First-principles data

In experiments on BaF2 (Fm-3m), the formation enthalpy is -1209 kJ/mol (298 K). According to RPA@r²SCAN, cubic BaF2 (Fm-3m) (started as fluorite) has a heat of formation of -4.13 eV/atom.
At the PET-OMat-S (machine-learned potential) level, ordered Ta0.25Nb0.75B (Cm) shows a heat of formation of -0.77 eV/atom.
At the LDA level, InAuNi2 (P4/mmm) shows a heat of formation of -0.15 eV/atom.
At the PBEsol level, MoSnO4 (P213) shows a heat of formation of -1.80 eV/atom.
According to LDA, Zr3Sr2BaO9 (P4/mmm) (remark: doubtful: it includes the strain energy of another functional's geometry) has a heat of formation of -3.65 eV/atom.
At the PBEsol level, IrLaSiO (P4/nmm) shows a heat of formation of -1.88 eV/atom.
At the PBEsol level, Rh3Ni2 (C2/m) shows a heat of formation of 0.03 eV/atom.
At the HSE06 level, germylrubidium (R3m) shows a heat of formation of -0.11 eV/atom.
At the PBEsol+D3 level, ordered BaI1.5Br0.5 (P-4m2) shows a heat of formation of -2.21 eV/atom.
At the r²SCAN+D4 level, Li2TlGaS4 (I-4) (remark: doubtful: it includes the strain energy of another functional's geometry) shows a heat of formation of -1.04 eV/atom.
At the HSE06 level, Sc3Bi2S (Immm) shows a heat of formation of -1.16 eV/atom.
According to vdW-DF3-opt1, Bi2Ga3CuSe2 (P-4m2) has a heat of formation of -0.13 eV/atom.
According to PBEsol, In2B2PAs3 (Cm) has a heat of formation of 0.18 eV/atom.
At the PET-OMat-S (machine-learned potential) level, Ni3CoTe8 (R-3) shows a heat of formation of -0.18 eV/atom.
According to r2SCAN, InIr2Zr (P4/mmm) has a heat of formation of -0.65 eV/atom.
According to PBEsol, Cd2BeTe3 (Cc) has a heat of formation of -0.35 eV/atom.
According to PBEsol, ZnMn2Sc3 (P4/mmm) has a heat of formation of -0.04 eV/atom.
According to revTPSS, VWN2 (Pmm2) (remark: doubtful: it includes the strain energy of another functional's geometry) has a heat of formation of -0.75 eV/atom.
According to LDA, Ga2AsSb (I-42d) has a heat of formation of -0.22 eV/atom.
According to LDA, AlAg2Sr (R-3m) has a heat of formation of -0.28 eV/atom.
According to PBEsol, LaAuAl (Imm2) has a heat of formation of -0.75 eV/atom.
According to r²SCAN-L, ordered Ti0.5Hf0.5CuGe2 (P4mm) (remark: doubtful: it includes the strain energy of another functional's geometry) has a heat of formation of -0.32 eV/atom.
According to PBEsol, YAg5 (F-43m) has a heat of formation of -0.19 eV/atom.
At the MACE-MPA-0 (machine-learned potential) level, AgNb2 (P4/nmm) shows a heat of formation of 0.08 eV/atom.
At the r2SCAN level, BiIr2Hf2Sb (P-4m2) shows a heat of formation of -0.87 eV/atom.
Experimentally, TlCuSe2 (I-42d) has a formation enthalpy of -97.91 kJ/mol (298 K, EMF with Cu4RbCl3I2 solid electrolyte). At the LDA level, TlCuSe2 (P-4m2) shows a heat of formation of -0.20 eV/atom.
At the r2SCAN level, RuV2Ti2 (R-3m) shows a heat of formation of -0.22 eV/atom.
At the r2SCAN level, GaCd2NaSe4 (Pmn21) shows a heat of formation of -0.88 eV/atom.
At the r²SCAN+D3(BJ) level, BaCaW2S8 (I-4) shows a heat of formation of -1.21 eV/atom.
At the PET-OMAD-S (machine-learned potential) level, BeAg2GeTe3Se (P1) shows a heat of formation of -0.15 eV/atom.
According to optB88-vdW, RhIr2W (Cmcm) (remark: doubtful: it includes the strain energy of another functional's geometry) has a heat of formation of -0.33 eV/atom.
At the r²SCAN-L level, Ni2AgSi (I4/mcm) (remark: doubtful: it includes the strain energy of another functional's geometry) shows a heat of formation of -0.02 eV/atom.